CuGaW2O8 [P2], biaxial ε_∥ = +0.75%, (100) plane by DFT (PBEsol) -> volume per atom 11 Å3/atom
gallium monotelluride, ultrathin sheet, +4% in-plane uniaxial strain perpendicular to the shortest lattice vector by DFT (PBEsol) -> in-plane lateral strain -0.710 %
TiCrC2 [R-3m], -1.2% [0001] uniaxial strain by DFT (PBEsol) (remark: without LO-TO splitting) -> highest phonon wavenumber at q = 0 (without LO–TO splitting) 737 1/cm
ferroelectric orthorhombic zirconium(IV) oxide by DFT (PBEsol) -> hole effective mass m_h* harmonically averaged over directions 1.918 m0
orthorhombic palladium monogermanide, -2.25% [001] uniaxial strain by DFT (PBE) -> maximum first-shell Ge–neighbour separation r_max 3.009 angstrom, average transverse strain 0.939 %
rock-salt PbTe [Fm-3m] by DFT (PBE) -> volume per atom 35 Å3/atom [experimental value: volume 33.73 Å³/atom (diffraction)]
Al4Se3Te3 [P2/m] by PBE+D3(BJ) -> shortest Se–neighbor distance in the first coordination shell 2.447 angstrom, maximum first-shell Se–neighbour separation r_max 2.840 angstrom
NaInTe2 [I4/mcm], under an applied pressure of 2 GPa by r2SCAN meta-GGA -> volume change -7.343 %
TaNbO4 [Cmmm] by CHGNet 0.3.0 (machine-learned potential) (remark: without LO-TO splitting) -> highest phonon wavenumber at q = 0 (without LO–TO splitting) 474 1/cm
PbGeSi2O8 [P3m1] by r2SCAN meta-GGA -> m_e* 0.61 m0
HfTi2Nb2N5 [R3m], +1% uniaxial strain along [0001] by DFT (PBE) -> volume per atom 11 Å3/atom
Li2TaNbO6 [R3], biaxial ε_∥ = -0.75%, (11-20) plane by HSE06@PBE -> calculated electronic band gap 5.5 eV
LaPdSn [P-62m] by DFT (PBEsol) -> volume per atom 23 Å3/atom
CuNbP2 [R-3m] by DFT (PBEsol) -> volume per atom 15 Å3/atom
WMoS2Se2, ultrathin sheet, uniaxial strain ε_xx = +3.2%, x ∥ shortest lattice vector by HSE06 hybrid DFT -> CBM depth below vacuum 4.1 eV
NiCu2 [Fm-3m] by DFT (PBEsol) (remark: without LO-TO splitting) -> highest phonon wavenumber at q = 0 (without LO–TO splitting) 271 1/cm
W3GeSi5 [Imm2], -0.8% biaxial strain in the (001) plane by DFT (PBE) -> E_strained − E_unstrained 2.899 meV atom⁻¹, ⟨σ_∥⟩ (tension positive) -4.020 GPa
Al7P4As2Sb [Cm] by DFT (PBE) (remark: doubtful) -> m_e* 0.33 m0
chalcopyrite AISe by DFT (PBE) -> volume per atom 29 Å3/atom [experimental value: volume 27.00 Å³/atom (diffraction)]
SnSi4C5 [P3m1] by HSE06@PBE -> calculated minimum vertical band gap 3.394 eV
Mo5Ni [Cmmm], under an applied pressure of 7.5 GPa by SevenNet-l3i5 (machine-learned potential) -> volume per atom 15 Å3/atom
anti-CdCl2-type dicesium oxide [R-3m], biaxial ε_∥ = -1.2%, (0001) plane by DFT (PBEsol) -> hole effective mass m_h* harmonically averaged over directions 2.293 m0, E_strained − E_unstrained 0.987 meV atom⁻¹, ⟨σ_∥⟩ (tension positive) -0.356 GPa
HfZr2TiO8 [Pm], +1% uniaxial strain along [001], other dimensions held by DFT (PBEsol) -> avg. NN distance r_NN 1.939 angstrom, shortest O–neighbor distance in the first coordination shell 1.806 angstrom, maximum first-shell O–neighbour separation r_max 2.177 angstrom
Li4NbCo3O8 [R-3m] by DFT (PBE) -> magnetic moment per atom 0.6 μB/atom